Calculated properties

Sm2S3 (space group Pnma) was studied in HSE06+D3, where its volume equals 21.8 Å³ per atom.

Within r²SCAN, hexagonal Ba2OSb2Zn2 (space group P63/mmc) is found to have a volume of 26.5 Å³ per atom.

Within r2SCAN+U+rVV10, monoclinic Cl8Li3Mn2 (space group P2/c) is found to have a volume of 20.3 Å³ per atom.

RbSbTeO6 (space group Imma) was studied in r²SCAN, where its volume equals 14.6 Å³ per atom.

Within r²SCAN, La2Pt4AlSi3 (space group P-4m2) is found to have a volume of 18.5 Å³ per atom.

cubic Ni3Si (space group Pm-3m) was studied in r²SCAN, where its volume equals 10.4 Å³ per atom.

Within r²SCAN, rhombohedral Bi2Cs5 (space group R-3m) is found to have a volume of 56.8 Å³ per atom.

Within r2SCAN+U+rVV10, tetragonal Ba2CuO4Sc (space group P4/mmm) is found to have a volume of 16.8 Å³ per atom.

ThTaN3 (space group Pnma) was studied in r²SCAN, where its volume equals 13.1 Å³ per atom.

Within r²SCAN, GaAl2Te3 (space group C2/m) is found to have a volume of 32.8 Å³ per atom.

orthorhombic Bi2In2Pb3 (space group Pnnm) was studied in r2SCAN+rVV10, where its volume equals 30.5 Å³ per atom.

orthorhombic MoO6Sr3 (space group Cmc21) was studied in r²SCAN, where its volume equals 18.2 Å³ per atom.

Within r²SCAN, tetragonal Os2Ti3Zn (space group P4/mmm) is found to have a volume of 14.8 Å³ per atom.

Within r²SCAN, cubic SiTc2V (space group Fm-3m) is found to have a volume of 13.2 Å³ per atom.

tetragonal Pt3Rh (space group I4/mmm) was studied in r²SCAN, where its volume equals 15.0 Å³ per atom.

As measured, TlGaTe2 (I4/mcm) has a volume of 30.48 Å³/atom (diffraction). Within HSE06, TlGaTe2 (space group I4/mcm) is found to have a volume of 31.8 Å³ per atom.